- CsGeB₃O₇ (Pna2₁, orthorhombic): vdW-DF2 V/N 15 Å^3/atom [measured: volume = 13.69 Å³/atom (293 K, diffraction)]
- CoSb3 (Im-3), on the r2SCAN structure: TASK calculated E_g (direct) 0.47 eV [measured: band gap = 0.04 eV (skutterudite, p-type, low-temperature quantum oscillations, Shubnikov-de Haas)]
- pyrite-type OsSe₂: BEEF-vdW, with its ensemble's spread formation energy -0.1 eV atom⁻¹ [measured: formation enthalpy = -120.1 kJ/mol, or -0.4149 eV/atom (298.15 K)]
- Tl₂Hg₃Te₄ (C2/c, monoclinic): r2SCAN+D4 a 12.920 Å, length of lattice vector b 7.445 Å, c 14.108 Å, crystallographic angle β 116.92 deg
- CaGeO3 perovskite (Pnma): optB88-vdW K_0 173 GPa [measured: bulk modulus = 198 GPa (perovskite)]
- NaTl-type LiIn: HSEsol formation energy -0.4 eV atom⁻¹
- MnNi (P4/mmm, tetragonal): r2SCANh magnetization M 2.5 μB/atom
- pyrochlore-type La₂Zr₂O₇: LAK a 10.909 Å [measured: a = 10.805 Å (pyrochlore)]
- Ni₃(BO₃)₂ kotoite: r2SCAN+D3 (remark: D3 may have made this false) a 4.445 Å, length of lattice vector b 5.380 Å, c 8.248 Å [measured: a = 4.459, b = 5.396, c = 8.297 Å (diffraction, on the paper's own axes)]
- kagome-staircase Ni₃V₂O₈: BEEF-vdW G (polycrystalline average) 60.1 GPa, orientation-averaged Young's modulus 155 GPa, orientation-averaged Poisson's ratio 0.286, C11 190 GPa, C12 76.7 GPa, C13 80.5 GPa
- chalcopyrite CdSnAs₂: r2SCAN+rVV10 C33 77.3 GPa, C44 35.2 GPa, C66 34.0 GPa
- chalcopyrite AgInS₂ (I-42d, tetragonal): rev-vdW-DF2 formation energy -0.4 eV atom⁻¹